First-principles data

Q: What does DFT (PBEsol) give for a (11-20) slab of wurtzite AsGa (film thickness 10.0 Å)?
A: The E_surf is 0.6 J/m².
Experimentally, AsGa (F-43m) has a surface energy of 0.76 J/m² (single crystal, (110) face, double cantilever beam).

Q: What does DFT-LDA give for Li2SiO3 in Cmc21?
A: The calculated band gap is 5.4 eV.

Task: estimate the HSE06 hybrid DFT result for Bi incorporated on the Se sublattice in a sheet of Al2SeTe (1/12 substitution).
Answer: calculated width of the largest electronic gap close to E_F 1.401 eV, calculated HOMO-LUMO energy gap ΔE_HL 0.906 eV, net μ_spin per cell 1 μ_B and highest spin moment of any atom 0.277 μ_B

Q: What does DFT (PBE) give for a (110) slab of rock-salt SrTe in Fm-3m (film thickness 14.0 Å)?
A: The electron affinity χ is 2.6 eV.
Experiment gives SrTe (Fm-3m) an electron affinity of 2.4 eV (temperature dependence of conductivity and thermionic emission).

Q: What does DFT (PBE) give for SnGeSi4 in Cm (remark: doubtful: it includes the strain energy of another functional's geometry)?
A: The formation energy per atom is 0.2 eV/atom.

Task: estimate the DFT (PBEsol) result for a sheet of SnGe3C4.
Answer: in-plane ⟨Y_2D⟩ 128.9 N/m

Q: What does r2SCAN meta-GGA give for a neutral Sb vacancy (next to 2 Cd, 6 Na and 1 Sr) in CdNa2Sb2Sr in Pmc21 (24 atoms/cell)?
A: The average displacement of first-nearest-neighbor atoms away from the defect site is -0.013 Å and the greatest distance moved by any host atom is 0.377 Å.

Q: What does r2SCAN+D3(BJ) give for the (010) surface of LaSbO4 in Pbcn (12.9 Å film)?
A: The valence band maximum below the vacuum level is 5.5 eV.

Task: estimate the DFT (PBEsol) result for a neutral Cu vacancy in 2H delafossite CuGaO2 (relative to the pure elements, supercell of 32 atoms).
Answer: defect formation enthalpy ΔH_f 1.1 eV

Task: estimate the SevenNet-l3i5 (machine-learned potential) result for AlAs5Ga2In2 in R3m (remark: without LO-TO splitting).
Answer: highest-frequency Γ mode without LO–TO splitting 318 cm^-1

Q: What does DFT (PBE) give for Au substituting for Ta in Ta in Im-3m (1 in 32)?
A: The cell length a is 3.317 Å, the mean distance between the dopant and its 8 nearest neighbours is 2.902 Å and the relative change in volume per atom is -0.251 %.

Q: What does r2SCAN+D3(BJ) give for As3Br3Sb4 in C2/m (remark: doubtful: it includes the strain energy of another functional's geometry)?
A: The formation energy per atom is -0.2 eV/atom.

Q: What does DFT (PBEsol) give for a (110) slab of Heusler Co2FeIn in Fm-3m (film thickness 8.3 Å)?
A: The magnetic moment is 1.3 μB per atom.

Task: estimate the DFT (PBEsol) result for Hf2N3Nb in Immm.
Answer: DOS within ~0.4 eV of E_F 0.326 states/eV per atom

Task: estimate the DFT-LDA result for a neutral Sn-on-Pb antisite defect in PbSe2Sn in P4/nmm (relative to the pure elements, supercell of 32 atoms) (remark: doubtful).
Answer: defect formation enthalpy ΔH_f 0.2 eV

Task: estimate the r2SCAN meta-GGA result for an ultrathin sheet of 3R-MoS2 (number of layers: 3).
Answer: calculated band gap 1.1 eV